VTaO4 (No. 65)
functional: PBE
remark: without LO-TO splitting
top optical phonon: 694 cm⁻¹

hexagonal Na3Sb (P63/mmc), -0.75% biaxial strain in the (0001) plane
functional: PBE+D3(BJ)
remark: without LO-TO splitting
top optical phonon: 210 cm⁻¹

rutile titanium dioxide (No. 136), under biaxial strain of -1.5% in the (001) plane
functional: GFN1-xTB (tight binding)
remark: without LO-TO splitting
top optical phonon: 700 cm⁻¹
measured: unstrained TiO2 (rutile, P42/mnm): highest zone-centre phonon = 826 cm⁻¹ (single crystal, B2g mode)

Zn2HgMgTe4 (No. 115), [100] axis strained by -2.25%, remaining dimensions unchanged
functional: PET-OMat-S (machine-learned potential)
remark: without LO-TO splitting
top optical phonon: 280 cm⁻¹

Sn3ZrS8 (No. 166)
functional: r2SCAN
remark: without LO-TO splitting
top optical phonon: 332 cm⁻¹

Ga2AlIn3P6 (No. 157), under biaxial strain of -1% in the (0001) plane
functional: PBEsol
remark: without LO-TO splitting
top optical phonon: 414 cm⁻¹

NiRuSi2 (No. 123)
functional: PBE
remark: without LO-TO splitting
top optical phonon: 428 cm⁻¹

wurtzite SiGe, [1-100] axis strained by -2.25%, remaining dimensions unchanged
functional: PW91
remark: without LO-TO splitting
top optical phonon: 411 cm⁻¹
measured: Si0.5Ge0.5 (diamond-type random alloy, Fd-3m): highest zone-centre phonon = 490 cm⁻¹ (film, 300 K, Raman scattering)